First-principles data

Compound & Symmetry & System & Functional & Result & measured \\
\hline
Ge5SiN8 & I-4 & O substitutional on N (next to 3 Ge), 1 of 16 replaced & GGA-PBEsol & lattice constant a 6.846 Å; lattice constant c 6.670 Å; mean distance from the doped site to its 3 nearest neighbours 1.928 Å; change in volume per atom 1.475 % & - \\
calcite-type aluminum orthoborate & - & - & r²SCAN & lattice constant a 4.465 Å; lattice constant c 13.75 Å & a = 4.464, c = 13.745 Å (diffraction) \\